DFT results

| Compound | Space group | System | experimental value | Method | Remark | Result |
|---|---|---|---|---|---|---|
| orthorhombic NbPdSi (niobium palladium silicide) | Imma, orthorhombic | - | - | MACE-MPA-0 (machine-learned potential) | - | Hill shear modulus 92.54 GPa; E_VRH 245.9 GPa; isotropic Poisson ratio (VRH) 0.329; polycrystalline longitudinal elastic wave velocity v_l 6.567 km s⁻¹; shear sound speed (polycrystalline) 3.316 km s⁻¹; θ_D^el 449.2 K |
| tetragonal MnFe2MgN (manganese iron magnesium nitride) | P4/mmm, tetragonal | - | - | PBEsol+DMFT | - | maximum long-time d-shell magnetic moment in the paramagnetic phase 2.014 Bohr magnetons; largest unscreened (instantaneous) d-shell local moment 2.641 Bohr magnetons |
| monoclinic Y2WMoSi2C | Cm, monoclinic | uniaxial strain ∥ [001]: +1% | - | PBEsol | - | average volume per atom 17.2 Å3/atom |
| monoclinic ordered Hf0.5Zr0.5Mo2O8 | C2/m, monoclinic | - | - | PBEsol | - | average volume per atom 16.3 Å3/atom |
| trigonal Pt3CuAl2 intermetallic | P3m1, trigonal | - | - | r2SCAN | - | average volume per atom 14.5 Å3/atom |
| MnPt14Sn | P4/mmm | - | - | r2SCAN | - | calculated density 19.48 g/cm^3; average nearest-neighbor distance 2.774 Å; ⟨d_NN⟩ (Pt site, 12-fold coordination) 2.798 Å |
| RuPtCu2Al2 | Fmm2 | - | - | PET-OMAD-S (machine-learned potential) | - | formation enthalpy -0.09 eV per atom |
| 1T-molybdenum disulphide | P-3m1, trigonal | at a pressure of 2 GPa | MoS2 (1T, P-3m1) at ambient pressure: a = 3.19, c = 5.945 Å (single crystal, single-crystal X-ray diffraction); MoS2 (molybdenite, P63/mmc) at ambient pressure: density = 4.9982 g/cm³ (299 K, X-ray diffraction) | r2SCAN+D3(BJ) | - | lattice parameter a 3.200 Å; lattice constant c 5.748 Å; calculated density 5.214 g/cm^3; average nearest-neighbor distance 2.408 Å; shortest Mo–neighbor distance in the first coordination shell 2.408 Å; longest Mo–X distance (X = first-shell neighbor) 2.408 Å |
| orthorhombic ordered CuGa0.5Al0.5Se2 | Ama2, orthorhombic | - | - | r2SCAN | - | total energy with respect to the I-42m-ordered phase 34.98 meV per atom |
| Mg4RuAg3 | P4/mmm | - | - | PBEsol | - | formation enthalpy -0.12 eV per atom |
| monoclinic ordered Zr0.5Ti0.5S1.75Se0.25 | Cm, monoclinic | - | - | PBEsol | - | average volume per atom 21.0 Å3/atom |
| rhombohedral Nb7Ni intermetallic | R-3m, rhombohedral | - | - | PBEsol | without LO-TO splitting | highest-frequency Γ mode without LO–TO splitting 243 1/cm |
| monoclinic Ti17O47 (titanium oxide) | P2/m, monoclinic | - | - | PBEsol | - | magnetization M 0.41 μB/atom |
| tetragonal Y3ZrRh4 intermetallic | P4/mmm, tetragonal | -2% isotropic strain within the (001) plane | - | r2SCAN | - | direction-averaged in-plane stress σ_ip (positive for tension) -4.073 GPa |
| trigonal W2MoVTe8 (tungsten molybdenum vanadium telluride) | P3m1, trigonal | - | - | rev-vdW-DF2 | - | formation enthalpy -0.16 eV per atom |
| tetragonal Ta4CrW3N4 (tantalum chromium tungsten nitride) | I4mm, tetragonal | - | - | v2-sregTM | - | average DOS within approximately ±0.4 eV of the Fermi level 0.294 states/eV per atom |
| tetragonal Al2GeSe | I-42d, tetragonal | - | - | SevenNet-0 (machine-learned potential) | - | average volume per atom 23.8 Å3/atom |
| monoclinic ordered Hf0.75Zr0.25O2 | Cm, monoclinic | - | - | SevenNet-0+D3(BJ) (machine-learned potential) | - | shear sound speed (polycrystalline) 2.830 km s⁻¹; θ_D^el 437.6 K |
| orthorhombic Hf2PdN (hafnium palladium nitride) | Cmcm, orthorhombic | +3% strain along [100], no Poisson relaxation | - | HSE06 | - | calculated E_gap 0.00 eV |
| monoclinic Ag2ZnSiS2Te2 | C2, monoclinic | - | - | rSCAN | doubtful: it includes the strain energy of another functional's geometry | formation enthalpy -0.37 eV per atom |
| triclinic CsRbAs2O5 | P1, triclinic | - | - | WC | - | directionally averaged hole effective mass (harmonic mean) 3.663 m_e |
| wurtzstannite copper zinc silicon selenide | - | +2% isotropic strain within the (010) plane | unstrained Cu2ZnSiSe4 (wurtz-stannite, Pmn21): smallest direct gap = 2.35 eV (300 K) | SCAN+rVV10 | - | calculated E_g (direct) 0.690 eV |
| triclinic ordered Sr2Cu2Te0.5S0.5Se2 | P-1, triclinic | - | - | PBEsol | - | electron band mass 0.19 m_e |
| Ba2Sr2Se3Te | Pmmm | - | - | LDA | - | calculated E_g (direct) 1.667 eV |
| tetragonal Zn3Se2Te | I-4m2, tetragonal | uniaxial strain ∥ [100]: +3% | - | WC+SOC | - | electron band mass 0.06 m_e |
| monoclinic C6H16I2N2Pd | C2/c, monoclinic | at a pressure of 2 GPa | - | r2SCAN+rVV10 | doubtful | directionally averaged hole effective mass (harmonic mean) 1.791 m_e |
| Ti2Cd | P63/mmc | - | - | PBEsol | - | shear sound speed (polycrystalline) 2.552 km s⁻¹; θ_D^el 325.6 K |
| orthorhombic GeSb (germanium antimonide) | Pmna, orthorhombic | - | - | PBEsol | - | average volume per atom 23.6 Å3/atom |
| monoclinic Ag2Cu2CrTe4 (silver copper chromium telluride) | C2/m, monoclinic | - | - | r2SCAN | - | average volume per atom 22.6 Å3/atom |
| VMoF6 | I4/mmm | - | - | PBEsol | doubtful | magnetization M 0.62 μB/atom |
| WSe2 | P-6m2 | - | WSe2 (2H (Bernal-stacked) bilayer, P63/mmc): hole mass = 0.38 m_e (few layers, 2 layers, scanning SET compressibility) | GFN1-xTB (tight binding) | doubtful: it relaxed to a cell whose proportions differ from the given one's by over 8% | directionally averaged hole effective mass (harmonic mean) 0.917 m_e |
| tetragonal Be2SnPbP4 (beryllium tin lead phosphide) | I-4, tetragonal | - | - | PET-OMAD-S (machine-learned potential) | - | bulk modulus K 72 GPa |